Calculated properties

PET-MAD-S 1.6 (machine-learned potential) predicts that Y4Cu4Se3STe4 (Pm) has a lowest zone-centre optic mode frequency (negative when imaginary) of 14.65 cm-1.
DFT (r2SCAN) predicts that cubic molybdenum aluminum carbide Mo₃Al₂C (No. 213) (+3% biaxial strain in the (110) plane, other dimensions held) has a mean nearest-neighbor separation of 2.315 Å, a minimum first-shell coordination distance d_min of Mo of 2.172 Å and a maximum first-shell bond length around molybdenum of 2.225 Å.
DFT (r2SCAN) predicts that NaCl-type plutonium monoantimonide has a V/N of 31.6 Å³ per atom. Measurements on PuSb (Fm-3m) find a volume of 30.15 Å³/atom (diffraction).
PBEsol+DMFT predicts that orthorhombic nickel selenide Ni₃Se (No. 63) has a maximum long-time d-shell magnetic moment in the paramagnetic phase of 0.203 μ_B, a largest instantaneous d-shell moment m_inst of 0.997 μ_B and a ratio of the quasiparticle effective mass to the band mass of 1.841.